At the Stillinger-Weber (force field) level, Zn2SSe in P-4m2, tetragonal (+4.5% biaxial strain in the (001) plane) shows an E_strained − E_unstrained of 26.45 meV per atom and a ⟨σ∥⟩ (tension positive) of 4.369 GPa.

At the PET-OMAD-S (machine-learned potential) level, HfSnS4 in I-4, tetragonal shows a C44 of 11.14 GPa, a VRH Poisson's ratio of 0.250, a polycrystalline longitudinal elastic wave velocity vl of 2.284 km/s, a vt (polycrystal) of 1.318 km/s and a θD from elastic constants of 143.5 K.

According to non-SCC DFTB (tight binding), w-boron nitride (-2.4% biaxial strain in the (10-10) plane) has a mean atomic volume of 6.1 A^3/atom. When unstrained BN (F-43m) is measured, the volume is 5.91 Å³/atom (diffraction).

At the PBEsol level, Li2F in P-3m1, trigonal shows an electrical resistivity at 300 K of 9.0 micro-ohm cm.

At the PBEsol level, Ti2CGe MAX phase (at 6 GPa) (remark: doubtful) shows a mean density of states in a window of roughly ±0.2 eV centred on EF of 0.375 states/eV per atom.

According to PBEsol, BeZnS2 in P3m1, trigonal (-2% uniaxial strain along [0001]) has a C13 of 52.50 GPa, a C33 of 199.5 GPa, a C44 of 37.93 GPa, an E_strained − E_unstrained of 3.797 meV per atom, a uniaxial normal stress (compression negative) of -3.463 GPa and a VRH Poisson's ratio of 0.291.

According to LDA, Li2ZrN2 in P-3m1 (+1.6% biaxial strain in the (0001) plane, other dimensions held) has a calculated smallest direct gap of 2.451 eV.

At the PBEsol level, cubic gallium phosphide (at 1 GPa) shows a bulk modulus B0 of 89 GPa. When GaP (cubic, F-43m) at ambient pressure is measured, the bulk modulus is 89 GPa.